Task: estimate the DFT-PBEsol result for NiAs-type PtSb (P63/mmc, no. 194).
Answer: mean atomic volume 21 Å³/atom
When PtSb (P63/mmc) is measured, the volume is 20.20 Å³/atom (diffraction).

Q: What does HSE06@PBE give for R-Nb2O5 (C2/m) (+1% uniaxial strain along [010])?
A: The theoretical energy gap is 4.0 eV.
In experiments on unstrained Nb2O5 (amorphous), the band gap is 3.4 eV.

Task: estimate the MACE-MPA-0 (machine-learned potential) result for monoclinic Ga5P2As2Sb (Cm, no. 8) (ε_biax = -1.5% in the (001) plane).
Answer: mean atomic volume 23 Å³/atom

Q: What does HSE06+D3(BJ) give for rhombohedral indium aluminum oxide (InAlO3) (R3c, no. 161)?
A: The theoretical energy gap is 4.1 eV.

Task: estimate the MACE-MPA-0 (machine-learned potential) result for Sr2HfZrO6 (P4/mbm).
Answer: mean atomic volume 14 Å³/atom

Q: What does LDA (VWN) give for rhombohedral molybdenum nitride (Mo2N) (R-3m, no. 166)?
A: The electronic density of states near the Fermi level (within about 0.2 eV) is 0.572 states/eV per atom and the Fermi-surface average of v_F is 4.073 10⁵ m/s.

Task: estimate the DFT-PBE result for hexagonal titanium germanide (TiGe) (P63/mmc, no. 194) (remark: doubtful).
Answer: Fermi-surface average of v_F 3.082 10⁵ m/s

Q: What does DFT-PBE give for tetragonal lead zirconium titanium oxide (Pb2ZrTiO6) (P4/mmm, no. 123)?
A: The formation energy per atom is -2.3 eV per atom.

Task: estimate the DFT (LDA) result for cubic Zr3Mg intermetallic (Pm-3n, no. 223) (remark: doubtful).
Answer: electronic density of states near the Fermi level (within about 0.2 eV) 1.014 states/eV per atom

Q: What does DFT-PBEsol give for orthorhombic Sn2ZnS2Se (Imm2, no. 44)?
A: The mean atomic volume is 26 Å³/atom.

Task: estimate the rev-vdW-DF2 result for monoclinic zirconium titanium molybdenum sulfide (Zr2TiMoS8) (P2/m, no. 10) (under uniaxial strain of +1% in the [100] direction).
Answer: mean atomic volume 20 Å³/atom

Q: What does PET-OMAD-S (machine-learned potential) give for hexagonal palladium selenide (PdSe) (P63/mmc, no. 194) (uniaxial [0001] strain of +2%, laterally clamped)?
A: The energy relative to the unstrained structure is 3.911 meV per atom and the uniaxial normal stress (compression negative) is 3.467 GPa.